DFT results

Task: estimate the HSE06 result for orthorhombic ordered HgSe₀.₅Te₀.₅ (Pmn2₁, #31) (remark: doubtful: it includes the strain energy of another functional's geometry).
Answer: formation energy -0.28 eV per atom

Q: What does HSE06 give for Pd2Au3Sn2 (C2/m) (remark: doubtful: it includes the strain energy of another functional's geometry)?
A: The formation energy is -0.33 eV per atom.

Task: estimate the rMS-RPBEl result for orthorhombic ScHfPt₄Si₂ (Amm2, #38) (remark: doubtful: it includes the strain energy of another functional's geometry).
Answer: formation energy -1.15 eV per atom

Q: What does MACE-MPA-0 (machine-learned potential) give for RbKCu2H4 (F-43m)?
A: The formation energy is -0.13 eV per atom.

Task: estimate the r2SCAN result for cubic Fe₅Si₃ (Im-3m, #229).
Answer: formation energy -0.17 eV per atom
Experiment gives Fe5Si3 (P63/mcm) a formation enthalpy of -245 kJ/mol (298 K).

Q: What does PBEsol give for rhombohedral Ta₄Mo₃ (R3m, #160)?
A: The formation energy is -0.11 eV per atom.

Task: estimate the r2SCAN+D4 result for rhombohedral Ba₂AuN (R3m, #160).
Answer: formation energy -0.69 eV per atom

Q: What does r2SCAN give for orthorhombic W₅Ag₃ (Immm, #71)?
A: The formation energy is 0.69 eV per atom.

Q: What does HSE06 give for orthorhombic BiF₂Cl (Cmcm, #63)?
A: The formation energy is -1.94 eV per atom.

Q: What does PET-OMat-S (machine-learned potential) give for orthorhombic Ba₄Pd₈As₄Bi₃Sb (Amm2, #38)?
A: The formation energy is -0.70 eV per atom.

Task: estimate the PET-OMat-S (machine-learned potential) result for orthorhombic V₂WFe₄Ga (Pmmm, #47).
Answer: formation energy -0.08 eV per atom

Q: What does PET-OMAD-S (machine-learned potential) give for tetragonal Ti₂TaGe₂ (P4/mbm, #127)?
A: The formation energy is -0.68 eV per atom.

Q: What does LDA give for γ-trisilicon tetranitride (remark: doubtful: it includes the strain energy of another functional's geometry)?
A: The formation energy is -1.44 eV per atom.
Measurements on Si3N4 (Fd-3m) find a formation enthalpy of -776 kJ/mol (powder, oxide melt drop solution calorimetry).

Q: What does MACE-MPA-0 (machine-learned potential) give for monoclinic ordered Mg₀.₂₅Hg₀.₂₅Zn₀.₂₅Cd₀.₂₅S (Pm, #6)?
A: The formation energy is -0.74 eV per atom.

Q: What does PET-OMAD-S (machine-learned potential) give for triclinic MgBeSi₂AsP₃ (P1, #1)?
A: The formation energy is -0.32 eV per atom.

Q: What does PET-OMat-S (machine-learned potential) give for hexagonal WMo₂Ru₃ (P-6m2, #187)?
A: The formation energy is 0.09 eV per atom.

Task: estimate the HSE06 result for La2Hf2O5Se2 (I4/mmm).
Answer: formation energy -3.25 eV per atom

Q: What does SOGGA give for tetragonal Mn₄AlZn₃ (I4/mmm, #139) (remark: doubtful: it includes the strain energy of another functional's geometry)?
A: The formation energy is 0.04 eV per atom.

Task: estimate the LDA result for orthorhombic Rh₅Sn (Cmmm, #65) (remark: doubtful: it includes the strain energy of another functional's geometry).
Answer: formation energy -0.12 eV per atom

Task: estimate the SevenNet-0 (machine-learned potential) result for monoclinic La₅NO₂Se₄ (C2/m, #12).
Answer: formation energy -2.45 eV per atom

Task: estimate the rMS-RPBEl result for FeAl (Imma) (remark: doubtful: it includes the strain energy of another functional's geometry).
Answer: formation energy -0.27 eV per atom
Experiment gives FeAl (Pm-3m) a formation enthalpy of -50 kJ/mol (thermochemical measurement).

Task: estimate the vdW-DF-cx result for tetragonal CdSe (cadmium(II) selenide) (P4₂/mnm, #136).
Answer: formation energy -0.49 eV per atom
In experiments on CdSe (P63mc), the formation enthalpy is -143 kJ/mol (298 K, experimental value quoted from handbooks).

Task: estimate the MACE-MPA-0 (machine-learned potential) result for tetragonal LaPtRhGe₂ (P4/nmm, #129).
Answer: formation energy -0.98 eV per atom

Q: What does LDA give for orthorhombic Ti₃Nb₃C₂ (Pmm2, #25) (remark: doubtful: it includes the strain energy of another functional's geometry)?
A: The formation energy is -0.37 eV per atom.

Q: What does optB86b-vdW give for rhombohedral PtBi₂Se (R-3m, #166) (remark: doubtful: it includes the strain energy of another functional's geometry)?
A: The formation energy is -0.25 eV per atom.

Q: What does HSE06+D3(BJ) give for an atomically thin sheet of monoclinic ScHfTe₄ (P2/m, #10) (1 monolayer) (remark: doubtful: it includes the strain energy of another functional's geometry)?
A: The formation energy is -0.84 eV per atom.

Q: What does r2SCAN give for triclinic ordered Ba₁.₅Sr₀.₅SnTe₃ (P1, #1)?
A: The formation energy is -1.45 eV per atom.

Q: What does r2SCAN give for orthorhombic ordered Hf₀.₅Ti₀.₅SiO₄ (Imm2, #44)?
A: The formation energy is -3.13 eV per atom.

Task: estimate the HSE06+D3(BJ) result for monoclinic GaAlSe₃ (C2/m, #12) (remark: doubtful: it includes the strain energy of another functional's geometry).
Answer: formation energy -0.73 eV per atom

Task: estimate the GAM result for orthorhombic RhNi₃ (Pmmn, #59) (remark: doubtful: it includes the strain energy of another functional's geometry).
Answer: formation energy 0.00 eV per atom

Q: What does r2SCAN give for Zr4AsN2S (P-6m2)?
A: The formation energy is -1.69 eV per atom.

Task: estimate the HSE06 result for orthorhombic Sc₈BiSb₃S₄ (Fmm2, #42).
Answer: formation energy -1.47 eV per atom